First-principles data

| compound | symmetry | system | functional | remark | electron work function [eV] | lab value |
|---|---|---|---|---|---|---|
| Ga | Cmce | (010) surface, 15.5 Å film | PBE | - | 4.50 | Ga (orthorhombic, Cmce): work function = 4.2 eV |
| B1 NZr (001) surface | - | 6.8 Å film | LDA | - | 2.41 | NZr (Fm-3m): work function = 3.9 eV |
| InS | - | substitutional iodine impurity at the sulfur site (I_{S}) in a sheet, 1 in 18 | PBE+D3(BJ) | doubtful | 4.17 | - |
| orthorhombic LaMnSi2 (001) surface | No. 63 | 4.0 Å film | r2SCAN+rVV10 | - | 3.47 | - |
| CoAl6 | - | (100) film, about 9 Å thick ({310} on the underlying cubic axes), with Fe for the outermost Al | r2SCAN+rVV10 | doubtful | 4.47 | - |
| tetragonal FeLaSi (100) surface | No. 129 | 4.0 Å film | PBE | doubtful | 2.66 | FeLaSi (P4/nmm): work function = 3.2 eV (powder) |
| Ag3In | P-6m2 | (11-20) surface, 9.2 Å film | PBE | - | 4.05 | - |
| delta-HfN (110) surface | - | 9.5 Å film | PBE | - | 3.39 | HfN (Fm-3m): work function = 3.7 eV |
| MoN2Ta | - | film, in (10-10) orientation,, about 8 Å thick, with P for the outermost N | PBE | - | 4.95 | - |
| tetragonal CsO4Se (001) surface | No. 141 | 7.3 Å film | PBEsol | - | 7.28 | - |
| cubic Fe (001) surface | No. 225 | 15.3 Å film | PBE | doubtful | 4.93 | Fe (Im-3m): work function = 4.67 eV ((001) face) |
| Ag | - | (0001) film, about 14 Å thick, with In for the outermost Ag | PBE+rVV10L | - | 3.85 | - |